First-principles data

We ran GGA-PBE on WSiC2 (P3m1) (+1.5% shear strain between [1-100] and [0001]) and found that its calculated E_g is 0.00 eV.
When PbSiAs2 (R3m) (at 4.5 GPa) is calculated with r2SCAN+rVV10, the calculated E_g is 0.00 eV.
When GeSnO2 (P4/nmm, no. 129) is calculated with HSE06@PBE, the calculated E_g is 0.96 eV.
When 1T-SnSe2 (P-3m1) (+2% biaxial strain in the (0001) plane) is calculated with GW (G0W0 from PBE), the calculated E_g is 0.47 eV. Measurements on unstrained SnSe2 (1T layered hexagonal (trigonal), P-3m1) find a band gap of 1.0 eV (optical absorption).
We ran PBE+D3 on AlNaK2As2 (Ibam, no. 72) and found that its calculated E_g is 1.24 eV.
When Ge2BiSb3Te8 (Cm) is calculated with GGA-PBEsol, the calculated E_g is 0.00 eV.
When VTiSi4 (F222, no. 22) ((100) in-plane biaxial strain of -1.2%) is calculated with GGA-PBE, the calculated E_g is 0.00 eV.
We ran GW (G0W0 from PBE) on B2AlP2As (P3m1, no. 156) and found that its calculated E_g is 1.33 eV.